Simulation summary

Q: What does r2SCAN give for SnNi3Y3 (space group Cmcm)?
A: The atomic volume is 20 Å^3/atom.

Experiment gives unstrained Mn2CaSb2 (P-3m1) an ordered moment of 3.46 μB (for Mn, neutron diffraction).
Q: What does r2SCAN give for Mn2CaSb2 (space group P-3m1) (+3% biaxial strain in the (0001) plane) (remark: not the ground state)?
A: The D(E) averaged from about 0.2 eV below to about 0.2 eV above EF is 0.544 states/eV per atom, the spin polarisation near the Fermi level is -13.11 % and the largest on-site spin moment is 4.073 μB.

Q: What does r2SCAN+SOC give for SnAlNb4 (space group I422)?
A: The D(E) averaged from about 0.2 eV below to about 0.2 eV above EF is 0.840 states/eV per atom.

Task: estimate the HISS result for Cu7Nb (space group Fm-3m).
Answer: D(E) averaged from about 0.2 eV below to about 0.2 eV above EF 0.245 states/eV per atom, spin polarisation near the Fermi level -13.57 % and largest on-site spin moment 1.645 μB

Task: estimate the r2SCAN result for NiLaBaSbO6 (space group Cm) (at 4 GPa).
Answer: magnetic moment per atom 0.2 μB/atom

Q: What does evGW0@r2SCAN give for BiLi3O4 (space group I-43m) (on the lattice of Li3NbO4)?
A: The computed bandgap energy is 4.0 eV.

Q: What does PET-OMat-S (machine-learned potential) give for ScCr2Ge2 (space group I4/mmm) (-0.5% biaxial strain in the (001) plane)?
A: The strain-induced change in total energy is 0.516 meV/atom and the average in-plane stress (σxx + σyy)/2 (tensile > 0) is -1.023 GPa.

Q: What does MACE-MPA-0 (machine-learned potential) give for Eu2ZnH6 (space group P-3m1)?
A: The compression modulus is 54 GPa.